rhombohedral Al4C3 in R-3m, +1.2% biaxial strain in the (11-20) plane by PBE => softest optical mode frequency at q = 0 (negative if unstable) 168.1 cm⁻¹
CaCdAsBr in P-6m2, No. 187, on the lattice of CaCdAsCl by PBEsol0 => theoretical minimum vertical band gap 1.389 eV
AgHgO in P4/mmm, No. 123, at 2.5 GPa by r2SCAN => density of electronic states g(E) within roughly 0.2 eV on either side of the Fermi level 0.388 states/eV per atom, mean Fermi speed 5.567 10⁵ m/s
LaIr<sub>3</sub> in R-3m, No. 166, at 4 GPa by PET-OMat-S (machine-learned potential) => volume per atom 18.4 Å^3/atom
MnHgTe2 in R3m by PBE (remark: not the ground state) => largest atomic spin magnetic moment 4.127 Bohr magnetons
Ga4P2AsSb in Pmm2, -2% biaxial strain in the (100) plane by SevenNet-0+D3(BJ) (machine-learned potential) => E(ε) − E(0) 6.445 meV/atom, avg. in-plane stress (+ = tension) -2.303 GPa
ordered Sr<sub>0.5</sub>Ca<sub>0.5</sub>O in P-6m2, No. 187, +2% uniaxial strain along [1-100] by PBE (remark: doubtful) => electron effective mass 0.76 m0
ordered MnS<sub>0.5</sub>Se<sub>0.5</sub> in C2/m, No. 12, +0.8% uniaxial strain along [001] by HSE06 => theoretical VBM–CBM gap 2.30 eV
ScAsSe<sub>2</sub>Te in R3m, No. 160 by PBE+D3(BJ) => arithmetic mean of the Voigt and Reuss shear moduli 32.18 GPa, E<sub>Hill</sub> 78.36 GPa, c<sub>11</sub> 99.40 GPa, c<sub>12</sub> 26.66 GPa, c<sub>13</sub> 25.97 GPa
ordered Hf<sub>0.5</sub>Zr<sub>0.5</sub>O<sub>2</sub> in P-4m2, No. 115, +3% uniaxial strain along [001], other dimensions held by PBE => E(ε) − E(0) 6.954 meV/atom, uniaxial stress (tension positive) 6.590 GPa
Ti<sub>2</sub>Co<sub>3</sub>Al<sub>3</sub> in P-4m2, No. 115, +1.5% biaxial strain in the (001) plane by PBEsol => density of electronic states g(E) within roughly 0.2 eV on either side of the Fermi level 0.987 states/eV per atom
corundum-type gallium oxide, +2% uniaxial strain along [0001], other dimensions held by LDA => theoretical VBM–CBM gap 2.59 eV; vs experimental value: unstrained Ga2O3 (α, corundum, R-3c): band gap = 5.1 eV
MoReS<sub>2</sub>Se<sub>2</sub> in P-6m2, No. 187, +1% uniaxial strain along [1-100] by PBE+D3(BJ)+SOC => volume per atom 18.1 Å^3/atom
SnZn<sub>4</sub>O<sub>5</sub> in Imm2, No. 44 by PBEsol => mass density 5.891 g cm⁻³, mean distance to the closest neighbouring atom 2.008 Å, unit cell dimension a 3.264 Å, cell parameter along the b axis 16.98 Å, c-axis length 4.683 Å, mean distance between the tin site and the 4 closest atoms 2.284 Å
PdTaNbSe<sub>6</sub> in Cm, No. 8, +1.5% biaxial strain in the (001) plane, other dimensions held by LDA => density of electronic states g(E) within roughly 0.2 eV on either side of the Fermi level 0.166 states/eV per atom
Cd3Zn3Se2Te4 in P3m1 by PBE+D3(BJ) (remark: doubtful: the gap is so narrow that the bands may be crossed or inverted) => theoretical minimum vertical band gap 0.132 eV
α′-Ag3In in Pm-3m by r2SCAN => volume per atom 18.4 Å^3/atom; vs experimental value: volume = 17.79 Å³/atom (diffraction)
WMoN2 in Pmma, +1% uniaxial strain along [010] by PBE => volume per atom 10.2 Å^3/atom
LaFePtGe<sub>2</sub> in I-4m2, No. 119, +1.5% biaxial strain in the (001) plane by PBE => out-of-plane strain normal to (001) -1.516 %
HfZrMo2Si2 in Pmc21, -1.6% biaxial strain in the (001) plane by PET-OMat-S (machine-learned potential) => volume per atom 16.5 Å^3/atom
Ba<sub>2</sub>ScTaO<sub>6</sub> in Pmm2, No. 25, -3% biaxial strain in the (010) plane, other dimensions held by PBEsol (remark: doubtful) => orientationally averaged electronic relative permittivity ε<sub>r</sub>,∞ 5.203, polarization-averaged long-wavelength refractive index 2.281
TiTaNi<sub>3</sub>Al<sub>3</sub> in R3m, No. 160 by PBEsol => volume per atom 13.5 Å^3/atom
SrCd<sub>2</sub>Ag in P4/mmm, No. 123, on the lattice of SrIn2Ag by PBE+D3(BJ) => theoretical VBM–CBM gap 0.00 eV
ordered W<sub>0.5</sub>Mo<sub>0.5</sub>O<sub>3</sub> in Amm2, No. 38, +3% uniaxial strain along [010], other dimensions held by PBE => softest optical mode frequency at q = 0 (negative if unstable) 87.05 cm⁻¹, orientationally averaged electronic relative permittivity ε<sub>r</sub>,∞ 5.343, polarization-averaged long-wavelength refractive index 2.311
IrCS<sub>4</sub> in P2<sub>1</sub>/c, No. 14, +0.75% uniaxial strain along [100] by PET-MAD-S 1.6 (machine-learned potential) => E(ε) − E(0) 0.343 meV/atom, uniaxial stress (tension positive) 0.841 GPa
VTiCN in R3m, +2% uniaxial strain along [1-100], other dimensions held by PBEsol => density of electronic states g(E) within roughly 0.2 eV on either side of the Fermi level 0.429 states/eV per atom, mean Fermi speed 4.270 10⁵ m/s, E(ε) − E(0) 6.277 meV/atom, uniaxial stress (tension positive) 10.92 GPa
SrCoGeO<sub>4</sub> in Pnma, No. 62 by PBE+U => theoretical E<sub>CBM</sub> − E<sub>VBM</sub> over the mesh k-points only (may exceed the true E<sub>g</sub>, taken as 0 if below 0.1 eV) 2.39 eV
ordered Ga<sub>0.5</sub>Al<sub>0.5</sub>N in P3m1, No. 156, P3m1 order with 17% unlike pairs by HSE06 => theoretical VBM–CBM gap 3.95 eV
Sn3TeSe5 in P3m1 by LDA => density of electronic states g(E) within roughly 0.2 eV on either side of the Fermi level 0.243 states/eV per atom
orthorhombic nickel monosilicide in Pnma, No. 62, +1% biaxial strain in the (001) plane by PBE => unit cell dimension a 5.243 Å, cell parameter along the b axis 3.391 Å, c-axis length 5.567 Å, mass density 5.823 g cm⁻³, mean distance to the closest neighbouring atom 2.296 Å, shortest bond length from Si to its first coordination sphere 2.296 Å; vs experimental value: NiSi (Pnma): a = 5.18, b = 3.34, c = 5.62 Å (diffraction, on the paper's own axes); unstrained NiSi (orthorhombic, Pnma): density = 5.92 g/cm³ (theoretical density)
BiF3 in Fm-3m by LDA (remark: doubtful: it includes the strain energy of another functional's geometry) => ΔE (vs. Pnma phase) 184.9 meV/atom
NiVAlO<sub>4</sub> in Imma, No. 74 by r2SCAN => total magnetic moment per atom 0.00 μB per atom